GW (G₀W₀@r2SCAN) gives orthorhombic SrLaCuSe$_2$S in Cmcm a computed band gap of 2.30 eV.
GW (G₀W₀@r2SCAN) gives Zr2Ni2InBi in I-42d a computed band gap of 0.62 eV.
GW (G₀W₀@r2SCAN) predicts that chalcostibite copper antimony disulfide has a computed band gap of 1.59 eV. Experimentally, CuSbS2 (Pnma) has an optical gap of 1.5 eV (surface oxidised to antimony oxide, optical measurements).
GW (G₀W₀@r2SCAN) gives LaScO3 in R-3c a computed band gap of 6.31 eV. Experiment gives LaScO3 (Pnma) a band gap of 6.0 eV (onset of optical conductivity).
G₀W₀@r2SCAN gives PtSe2 in P-3m1 (on the r2SCAN structure) a computed band gap of 0.82 eV. Experiment gives PtSe2 (1T, P-3m1) a band gap of 0.62 eV (film, bilayer, scanning tunneling spectroscopy).
HSE06 predicts that Na2Rb3S6U in C2/m, no. 12 has a computed band gap of 0.20 eV.
GW (G₀W₀@r2SCAN) gives half-Heusler LuNiSb in F-43m a computed band gap of 0.47 eV.
r2SCAN gives tetragonal Li$_2$MnPaSe$_4$ in I$\bar{4}$m2 a computed band gap of 0.61 eV.